Compound  Symmetry  System  Functional  Remark  Result  measured
orthorhombic Y-Ti-Ag compound YTiAg4  No. 65  -  r2SCAN+SOC  -  DOS within ~0.2 eV of E_F 0.381 states/eV per atom; maximum spin magnetic moment on a single atom 0.971 Bohr magnetons; maximum on-site orbital magnetic moment (absolute value) 0.004 Bohr magnetons  -
orthorhombic hafnium titanium boride (HfTiB4)  No. 47  -  WC  -  E_f -1.1 eV atom⁻¹  -
tetragonal Pb2Fe2OS2F2  No. 139  at 6 GPa  r2SCAN  -  DOS within ~0.2 eV of E_F 0.225 states/eV per atom  -
delafossite CuInO2  R-3m  +1.2% shear strain between [0001] and [1-100]  SOGGA  -  strain energy 0.107 meV per atom; shearing stress 0.194 GPa  -
cubic Sc-Pd-Ag compound Sc2PdAg  No. 225  -  PBEsol  -  bulk modulus B_0 108 GPa  -
epsilon-Fe3N  -  -  rMS-RPBEl  -  average volume per atom 10 Å^3/atom  volume = 10.58 Å³/atom (diffraction)
zinc-blende MgSe  No. 216  -  HSE06  -  calculated minimum direct band gap 3.653 eV  band gap = 4.0 eV (zincblende)
tetragonal Sc-Hf-Ir compound ScHf2Ir3  No. 123  -  r2SCAN+SOC  -  DOS within ~0.2 eV of E_F 0.559 states/eV per atom  -
tetragonal Na2HgSiSe4  No. 121  -  HISS  -  electron effective mass m* 0.20 m_e  -
Ca3As2P  P-62m  -1.5% uniaxial strain along [0001]  SevenNet-0 (machine-learned potential)  -  lowest optical-branch frequency at the BZ center (negative for an imaginary mode) 70.19 cm^-1  -
NaGaSe2  I-42d  -  PBEsol  without LO-TO splitting  highest optical phonon frequency at Γ 254 cm^-1  -
tetragonal silver bismuth telluride (Ag3BiTe4)  No. 121  -  HSE06  -  lowest optical-branch frequency at the BZ center (negative for an imaginary mode) 25.73 cm^-1  -
tetragonal lanthanum rhodium phosphide (LaRhP)  No. 109  -2.4% strain along the [110] axis, no transverse cell relaxation  MACE-MPA-0 (machine-learned potential)  -  lowest optical-branch frequency at the BZ center (negative for an imaginary mode) 71.43 cm^-1  -
HfZr2Al  I4/mmm  -  optB88-vdW  -  E_f -0.3 eV atom⁻¹  -
LaBrI2  Cmcm  +3% biaxial strain in the (010) plane  optB88-vdW  -  strain energy 13.24 meV per atom; mean in-plane stress σ_∥ (positive = tensile) 1.783 GPa  -
orthorhombic GaAl2B2N5  No. 44  at 4 GPa  PBEsol  -  average volume per atom 8 Å^3/atom  -